Calculated properties

Calculations on the (100) surface plane of GdCu2Si2 (gadolinium copper silicide) (space group #139) (4.0 Å thick) with PBEsol+SOC yield a largest single-site spin moment (m_max) of 6.719 μB and a largest absolute orbital contribution to an atom's magnetic moment of 0.113 μB. Calculations on a neutral As-site vacancy (site 1 of 4) in AlGa6P3As4 (space group #8) (42-atom supercell) with DD-PBE0 yield a largest single-site spin moment (m_max) of 0.127 μB. Calculations on a (010) film of Ba3Cu2O5 (barium copper oxide) (thickness ≈ 8 Å, indices referred to the ordered cell, Ca substituted for the outermost Ba) with r2SCAN yield a largest single-site spin moment (m_max) of 0.275 μB. Calculations on intermetallic Hf4ZrCo5 (space group #123) with r2SCAN yield a largest single-site spin moment (m_max) of 1.443 μB. With rev-vdW-DF2, we obtain for a sheet of CrPS4 (space group #12) (1L) a largest single-site spin moment (m_max) of 2.779 μB. Calculations on a vanadium-on-Ta substitution (site 4 of 4) in Ta4MoS10 (tantalum molybdenum sulfide) (space group #160) (doped with 8.33% vanadium) with r2SCAN yield a largest single-site spin moment (m_max) of 1.526 μB. Calculations on the (110) surface of NiMoO4 (space group Cmcm) (9.4 Å film) with r²SCAN+rVV10 yield a largest single-site spin moment (m_max) of 1.716 μB. With PBEsol+D3(BJ), we obtain for CuMg2As2O8 (space group #2) a largest single-site spin moment (m_max) of 0.582 μB. With HISS, we obtain for the (111) surface plane of Ni8N (nickel nitride) (space group #225) (8.2 Å thick) a largest single-site spin moment (m_max) of 0.970 μB. With LDA, we obtain for a neutral Al vacancy (site 2 of 2) in InGaAl2P4 (space group R3m) (32-atom cell) a largest single-site spin moment (m_max) of 0.435 μB. Calculations on the (100) surface of Cs4RhO4 (space group I4/m) (12.9 Å film) with sX-LDA (remark: not the ground state) yield a largest single-site spin moment (m_max) of 1.825 μB. Calculations on VRb2Cl3F (100) (space group #71) (4.2 Å thick) with HISS (remark: not the ground state) yield a largest single-site spin moment (m_max) of 2.324 μB. With r2SCAN, we obtain for La3RhO7 (lanthanum rhodium oxide) (space group #63) a largest single-site spin moment (m_max) of 0.973 μB. With HISS, we obtain for a sheet of Ti2MnTe6 (titanium manganese telluride) (space group #12) (2-layer) a largest single-site spin moment (m_max) of 4.161 μB. Calculations on Mn2SnF6 (space group P-31m) with HSE06 yield a largest single-site spin moment (m_max) of 4.471 μB. With HSE06, we obtain for Hf2ZrCr2N5 (hafnium zirconium chromium nitride) (space group #166) a largest single-site spin moment (m_max) of 2.482 μB. Calculations on a Bi-on-Ca substitution in CaCsHF2 (space group #123) (substitution level 1/6) with r2SCAN (remark: doubtful) yield a largest single-site spin moment (m_max) of 0.183 μB. Calculations on MnCu2GeS4 (space group #31) with r²SCAN+rVV10 yield a largest single-site spin moment (m_max) of 4.286 μB. Experimentally, it has an ordered moment of 4.3 μB (for Mn, neutron diffraction). With PBEsol, we obtain for Rb2P2MnS6 (010) (space group #14) (6.1 Å thick) a largest single-site spin moment (m_max) of 4.302 μB. Calculations on KNdW2O8 (potassium neodymium tungsten oxide) (space group #12) with TM yield a largest single-site spin moment (m_max) of 2.794 μB. Calculations on a Lu-on-Ca substitution in CaWO4 (calcium tungsten oxide) (space group #15) (substitution level 1/4) with r2SCAN (remark: doubtful: differences from other cells or methods may come from unequal k-meshes, smearings or other settings) yield a largest single-site spin moment (m_max) of 0.395 μB. With PBEsol, we obtain for MoKPO5Cl (100) (space group #129) (9.7 Å thick) a largest single-site spin moment (m_max) of 0.461 μB. With BLYP, we obtain for the (10-10) surface of CdCo2F6 (space group P-31m) (13.4 Å film) a largest single-site spin moment (m_max) of 2.662 μB. Calculations on beta-CrRbCl3 (100) (space group #12) (12.0 Å thick) with HSE06 (remark: not the ground state) yield a largest single-site spin moment (m_max) of 3.618 μB.